Pd3Ta (space group Pm-3m, no. 221); r2SCAN; volume 15.3 Å³/atom [expt.: Pd3Ta (I4/mmm): volume = 15.01 Å³/atom (diffraction)]
ZrFeSb (space group F-43m); r2SCAN; volume 19.6 Å³/atom
Os3CoTb2 (space group R-3m, no. 166); r2SCAN; volume 17.4 Å³/atom
IrFe8 (space group I4/mmm, no. 139); r2SCAN; volume 12.1 Å³/atom
Ti3Bi2La2O12 (space group I4/mmm, no. 139); r²SCAN+rVV10; volume 12.5 Å³/atom
NaTl-type CdLi; r2SCAN; volume 18.5 Å³/atom
Ca5As4P4 (space group C2/m, no. 12); r²SCAN+rVV10; volume 23.6 Å³/atom
Ag3PmTe3 (space group R-3, no. 148); HSE06; volume 28.7 Å³/atom